First-principles data

* Zr4N5 (I4/m): DFT (r2SCAN) volume 13.1 Å^3/atom
* magnesium cobalt gallium oxide MgCoGaO<sub>4</sub> (Imma): DFT (r2SCAN) volume 9.6 Å^3/atom
* Bi<sub>3</sub>Ge<sub>5</sub>BTeO<sub>18</sub> (P1): r2SCANh volume 14.2 Å^3/atom
* GeSeS (P2<sub>1</sub>/c): r2SCAN+D4 volume 26.5 Å^3/atom
* (As4S6)(S8)3 (P1): r2SCAN+D4 volume 28.2 Å^3/atom
* WGa<sub>31</sub>Sn<sub>8</sub>Sb<sub>16</sub>Te<sub>8</sub> (Cm): r2SCAN+rVV10 volume 29.0 Å^3/atom
* copper molybdenum oxide CuMo<sub>2</sub>O<sub>6</sub> (P-1): r2SCAN+U volume 14.3 Å^3/atom
* calcium nickel oxide CaNi<sub>3</sub>O<sub>6</sub> (P6<sub>3</sub>22): r2SCAN+U volume 11.7 Å^3/atom
* yttrium copper sulfide YCuS<sub>2</sub> (P3m1): DFT (r2SCAN) volume 20.2 Å^3/atom [experiment: YCuS2 (Pnma): volume = 21.06 Å³/atom (diffraction)]
* chalcopyrite cadmium silicon phosphide: DFT (r2SCAN) volume 21.2 Å^3/atom
* monoclinic WTa₄CN₄ (C2, no. 5): DFT (r2SCAN) volume 10.7 Å^3/atom
* La2Pt5B2 (P4/mmm): DFT-LDA volume 16.2 Å^3/atom
* MnCoSi2 (P21): DFT (r2SCAN) volume 11.1 Å^3/atom
* lanthanum copper phosphide LaCu<sub>4</sub>P<sub>2</sub> (R-3m): DFT-LDA volume 14.4 Å^3/atom
* scandium hafnium antimonide ScHfSb (I4/mmm): DFT (r2SCAN) volume 22.7 Å^3/atom
* CuIn<sub>31</sub>P<sub>31</sub>I (R3m), no spin: r2SCAN+rVV10 volume 25.6 Å^3/atom